Formula, Symmetry, Case, Method, Remark, Result, expt.
LaZnNb2O7Cl, P4/mmm, -, PET-OMat-S (machine-learned potential), -, minimum optical phonon frequency ω_min at the Γ point (imaginary modes negative) -120.7 1/cm, -
CuAg, P4/mmm, -, BEEF-vdW, -, minimum optical phonon frequency ω_min at the Γ point (imaginary modes negative) 137.8 1/cm, -
calcium metagermanate wollastonite, P-1, +0.8% biaxial strain in the (001) plane, DFT-PBEsol, doubtful, hole effective mass (harmonic mean over directions) 4.696 mₑ, -
Cu3Au2, I4/mmm, -, BEEF-vdW, -, formation energy per atom -0.02 eV atom⁻¹, -
molybdenum, P6_3/mmc, -, DFT-r2SCAN, -, V/N 16.0 Å³ per atom, Mo (Im-3m): volume 15.58 Å³/atom (diffraction)
HgGaCl4, P-1, at 4 GPa, B3PW91, -, calculated band gap E_g 4.16 eV, -
Pd2Cu13, P-1, -1.5% biaxial strain in the (001) plane, HISS, -, density of states within about 0.4 eV of the Fermi energy 0.230 states/eV per atom, -
Y2TaMoCSi2, Cm, on the lattice of Y2CrMoCSi2, DFT (LDA), -, density of states within about 0.2 eV of the Fermi energy 0.443 states/eV per atom, -